r2SCANh run on F6 Fe1 Mg1 (space group P-1) finished: calculated minimum direct energy gap = 1.75 eV, ρ_calc = 3.38 g/cm³
PBEsol+U+V (U and V by linear response) run on K3Fe4S6 (space group C2/m), element: Fe finished: highest PBEsol+U+V on-site magnetic moment = 3.48 Bohr magnetons
r2SCAN+rVV10 run on Sr3Ir2O9 (space group C2) finished: net magnetization = 0.00 μ_B/atom
r2SCAN+rVV10 run on famatinite (Cu3SbS4) finished: ΔE_f = -0.31 eV/atom; vs observed: formation enthalpy -248 kJ/mol (powder, 298 K, EMF)
HSE06 run on Ba1 Li4 Te3 (space group R-3m) finished: calculated energy gap = 2.76 eV
r2SCAN run on CeRuSn (space group C2/m) finished: ρ_calc = 8.71 g/cm³, crystal binding energy relative to isolated atoms = 5.21 eV/atom, density of states at the Fermi level = 0.60 per eV per atom
optB86b-vdW run on Pa (protactinium) (space group R-3m) finished: ρ_calc = 15.45 g/cm³, density of states at the Fermi level = 2.316 per eV per atom; vs observed: Pa (alpha, body-centred tetragonal, I4/mmm): density 15.37 g/cm³
r2SCAN+U+rVV10 run on Cd1 Fe1 I4 (space group I-4) finished: net magnetization = 0.00 μ_B/atom